Calculated properties

At the r²SCAN level, orthorhombic Ti₂Co₃Pt₃ (No. 47) shows a bulk elastic modulus of 215 GPa.

According to r2SCAN+rVV10, zinc-blende CdSe (F-43m) has a bulk elastic modulus of 54 GPa. In experiments on CdSe (wurtzite, P63mc), the bulk modulus is 53 GPa.

At the r²SCAN level, Ta2NbC3 (Immm) shows a bulk elastic modulus of 331 GPa.

At the r²SCAN level, cubic NbTc₂Ge (No. 225) shows a bulk elastic modulus of 250 GPa.

According to r2SCAN+rVV10, tetragonal CaGaN (No. 129) has a bulk elastic modulus of 87 GPa.

At the r2SCAN+rVV10 level, InPS4 (I-4) shows a bulk elastic modulus of 26 GPa.

At the r²SCAN level, rhombohedral Sr₃Sc₄O₉ (No. 146) shows a bulk elastic modulus of 133 GPa.

At the r2SCAN+rVV10 level, monoclinic CrGa₁₅Si₈Te₈ (No. 5) shows a bulk elastic modulus of 57 GPa.